Zn3Ni3(AsO4)4 [P21/c]; r2SCAN+U; cell volume per atom 12.0 Å^3/atom
In5Bi3 [I4/mcm]; DFT (PBEsol); rigidity modulus 7 GPa; E-modulus 21 GPa
Ti3In2 [P4/m]; DFT (r2SCAN); calculated density 6.57 g cm⁻³; signed distance to the hull of all other phases (positive above) 16 meV per atom; atomization energy per atom 4.00 eV per atom; total DOS at the Fermi energy 0.50 per eV per atom
Cu2Al [Cmcm], (021) surface; DFT (r2SCAN); surface energy γ 1.56 J m⁻²
In3Se4 [R-3m], compare: mixture; PBEsol against the same mixture relaxed again; formation energy with respect to competing phases (PBEsol) -8 meV per atom
TeSO4 [Cc]; hybrid DFT (HSE06); computed smallest valence-to-conduction band separation at the same k-point 4.56 eV
SrCeO3 [R3c]; DFT (r2SCAN); formation energy -3.41 eV per atom; vs measured: SrCeO3 (Pnma): formation enthalpy = -1687 kJ/mol (298.15 K, solution calorimetry in HCl + KI)
CoBe3 [I4/mmm]; DFT (r2SCAN); calculated density 4.29 g cm⁻³; signed distance to the hull of all other phases (positive above) -44 meV per atom; atomization energy per atom 4.25 eV per atom; total DOS at the Fermi energy 0.09 per eV per atom
α-quartz SiO2 [P3221]; r2SCAN+rVV10; bulk modulus K 43 GPa; vs measured: bulk modulus = 36 GPa (quartz, 298 K)
Ca2TiO4 [Pbam]; DFT (r2SCAN); magnetization M 0.00 μB/atom
Sr3AlSbO7 [I4mm]; hybrid DFT (HSE06); formation energy -2.58 eV per atom
SrGeO3 [P-1]; DFT (r2SCAN); calculated density 4.56 g cm⁻³; signed distance to the hull of all other phases (positive above) -33 meV per atom; atomization energy per atom 5.32 eV per atom; vs measured: SrGeO3 (triclinic, P-1): density = 4.47 g/cm³ (direct density measurement)
BaGa2GeS6 [P1]; r2SCAN with independent particles and HSE06's gap; Abbe number 17.4; polarization anisotropy of the absorption onset 0.11 eV; ε_∞ (IPA) 5.31; theoretical maximum solar cell efficiency for a film 500 nm thick 0.7 %; abs. coeff. (589 nm) 0.00 per μm
LiInSn2Se6(11-1) surface [Cc]; DFT (r2SCAN); surface energy γ 0.19 J m⁻²
Y3ScO6 [Ia-3]; r2SCAN+rVV10; calculated density 4.82 g cm⁻³; atomization energy per atom 7.33 eV per atom
CrSBr [F-43m]; hybrid DFT (HSE06); computed energy band gap 2.31 eV; vs measured: CrSBr (Pmmn): optical gap = 1.34 eV (295 K, exciton resonance from polarised reflectance)